Crystal & Symmetry & Theory & Mean atomic volume [A^3/atom] & observed \\
\hline
FePd$_{5}$ & Cmmm & r²SCAN & 15 & - \\
Li$_{3}$Ga$_{2}$ & R$\bar{3}$m & r²SCAN & 15 & volume = 15.30 Å³/atom (diffraction) \\
LaPmPdSe$_{3}$ & P2$_{1}$/m & r²SCAN+rVV10 & 25 & - \\
Li$_{4}$CrPaO$_{6}$ & C2 & r²SCAN+U & 10 & - \\